Simulation summary

r2SCAN+rVV10 predicts that trigonal Te (space group P3121) has a formation energy of 0.0 eV/atom. Experimentally, Te (amorphous) has a formation enthalpy of 2.7 kcal/mol (298 K).
r2SCAN+rVV10 gives Cs3ScF6 (space group P4/mnc, No. 128) a formation energy of -3.6 eV/atom.
DFT-r2SCAN gives TiS2 (space group P-3m1, No. 164) a formation energy of -1.5 eV/atom. In the lab, it shows a formation enthalpy of -407.1 kJ/mol (hexagonal, 298 K).
DFT-r2SCAN gives ordered CuGa0.5Al0.5S2 (space group I-4, No. 82) a formation energy of -0.8 eV/atom.
DFT-r2SCAN predicts that SrZn2As2 (space group P-3m1, No. 164) has a formation energy of -0.8 eV/atom.
DFT-r2SCAN gives Nd2MnGa6 (space group Fm-3m) a formation energy of -0.6 eV/atom.
r2SCAN+rVV10 gives NbFeB (space group P-62m, No. 189) a formation energy of -0.5 eV/atom.
DFT-HSE06 gives Ti2VO4 (space group Cc, No. 9) a formation energy of -2.8 eV/atom.
DFT-r2SCAN predicts that Ba2NiH5 (space group I4mm, No. 107) has a formation energy of -0.5 eV/atom.
r2SCAN+U gives Mg3NiO4 (space group Pm-3m, No. 221) a formation energy of -2.6 eV/atom.
DFT-r2SCAN gives Cu3AsSe4 (space group Pmn21, No. 31) a formation energy of -0.2 eV/atom. When Cu3AsSe4 (I-42m) is measured, the formation enthalpy is -150 kJ/mol (at 298 K, by electromotive force measurements).
DFT-r2SCAN gives AgZn2AlSe4 (space group I-42m, No. 121) a formation energy of -0.8 eV/atom.